Compound, Symmetry, Functional, Result, lab value
Ba₂CuScO₄, P4/mmm, perturbation theory (r2SCAN+U), electronic dielectric constant supplied to AMSET 4.4, -
Mg₂CdZn₂Te₅, I4̄m2, r²SCAN, r2SCAN high-frequency relative permittivity 6.47, -
Pd5InAl2, I4/mmm, r²SCAN, shear modulus G 50 GPa; Young's modulus of elasticity 135 GPa, -
α-SrSiO3, C2/c, DD-RSH-CAM with spin-orbit coupling, calculated energy band gap 8.93 eV, -
Na₂LiBe₂F₇ (1 0 1), P4̄2₁m, r2SCAN+rVV10, IP 8.41 eV, -
BaSrZnWO₆, F4̄3m, r²SCAN, calculated energy band gap 3.38 eV, "BaSrZnWO6 (Fm-3m): band gap = 3.5 eV (powder, 295 K, diffuse reflectance)"
Fe₃Pd₈ (1 0 5), I4/mmm, r²SCAN, electron work function 4.50 eV, -
Cd4TeS3, P-43m, r2SCAN+rVV10, magnetic moment per atom 0.00 μB per atom, -
SrAuO2, C2/m, PBE0, clamped-ion dielectric permittivity ε(∞) 4.97; frequency of the lowest Γ-point optical mode 65 cm-1; maximum zone-center phonon frequency with LO-TO splitting 674 cm-1, -
ordered Sc₀.₁₂₅Al₀.₈₇₅N, Cm, r²SCAN, density 3.30 g/cm3; signed distance to the hull of all other phases (positive above) 84 meV per atom; crystal binding energy relative to isolated atoms 5.83 eV/atom, -
FeIr₈, I4/mmm, r²SCAN, bulk modulus B0 343 GPa, -
Hf4AlP, I422, "the bands' velocities (r2SCAN, with PBEsol's spin-orbit correction)", "plasma energy ħω_p calculated with r2SCAN, including any SOC shift 2.81 eV", -